crystal, symmetry, system, theory, remark, result, measured
Heusler Ni2MnSn, "Fm-3m, cubic", "(110)-oriented surface, 4.3 Å film", PBE, -, mean distance to the nearest neighbour 2.514 Å; distance between the film's outermost nuclei 2.652 Å; shortest distance between two atoms 2.470 Å, -
spinel Si3N4, -, "neutral missing Si atom (6-fold site), 28-atom cell, N-rich", PBE, -, formation energy 6.80 eV, -
Li4RhH4, I4/m, -, PBEsol, -, density of states within about 0.4 eV of the Fermi level 0.140 states/eV per atom, -
α-CuInSe2, -, "(110)-oriented surface, 12.2 Å film", PBE+D3(BJ), -, ionization potential 4.94 eV, "CuInSe2 (I-42d): ionisation energy 5.65 eV (single crystal, (011) face, photoelectron spectroscopy)"
CdCl2, "Pnnm, orthorhombic", "(001)-oriented surface, 5.8 Å film", PET-OMat-S (machine-learned potential), -, surface energy 0.28 J/m2, -
MnSe, P63/mmc, "(10-10) surface, 6.5 Å film", PBE, not the ground state, density of states within about 0.2 eV of the Fermi level 0.547 states/eV per atom; spin polarisation near the Fermi level 17.64 %; largest spin moment on one atom 4.200 μB, -
In, "R-3m, rhombohedral", "(0001)-oriented surface, 5.7 Å film", PBE, -, mean distance to the nearest neighbour 3.353 Å; distance between the film's outermost nuclei 2.780 Å; shortest distance between two atoms 3.353 Å, -
baddeleyite-type HfO2, -, -, PBE, -, volume 11.5 Å³/atom, volume 11.53 Å³/atom (diffraction)
SnSb2S2Te2, "R3m, rhombohedral", -, HSE06, "doubtful: the k-points may have missed a band edge, or a crossing of bands", calculated band gap 0.17 eV, -
PdNiGeSi, P21, "(001) surface, 16.7 Å film", r²SCAN, "doubtful: the cells may differ in a second way, such as a distortion that only some of them made, so their differences needn't come from the stated change", surface energy 0.90 J/m2, -
BiSbS3, "C2/m, monoclinic", "2D sheet, 1 layer", LDA, -, calculated smallest direct gap 1.239 eV, -
Ca3TiCBi2, "P-6m2, hexagonal", "Ge substituting for Bi, 1 in 8", PBE, -, substitution energy 0.39 eV, -